Calculated properties

1. C15 HfZn₂: PBEsol volume per atom 15.5 Å3/atom; vs expt.: volume 16.34 Å³/atom (diffraction)
2. FeMn (space group P4/mmm, no. 123), -3% biaxial strain in the (100) plane: PBEsol (remark: doubtful) volume per atom 9.7 Å3/atom
3. Pt3Al (space group Pm-3m): MEAM (force field) volume per atom 14.5 Å3/atom
4. O₆Pb₂TiZr (space group P4mm, no. 99), +1% uniaxial strain along [100]: MACE-MPA-0 (machine-learned potential) volume per atom 14.3 Å3/atom